First-principles data

Experimentally, V3Sn (Pm-3n) has a volume of 15.44 Å³/atom (diffraction).
Q: What does PET-OMat-S (machine-learned potential) give for A15 V3Sn?
A: The volume per atom is 15.3 Å3/atom.

Measurements on In2Ge2O7 (C2/m) find a volume of 12.73 Å³/atom (300 K, diffraction).
Q: What does GGA-PBEsol give for thortveitite-type In2Ge2O7?
A: The volume per atom is 13.0 Å3/atom.

Task: estimate the MACE-MPA-0 (machine-learned potential) result for Ba2SnPbO6 (P4/mmm) (at 5 GPa).
Answer: volume per atom 15.0 Å3/atom

Task: estimate the r2SCAN+D3(BJ) result for Na2LiSbO4 (P-6m2, #187) (+0.5% (0001) biaxial strain).
Answer: volume per atom 12.6 Å3/atom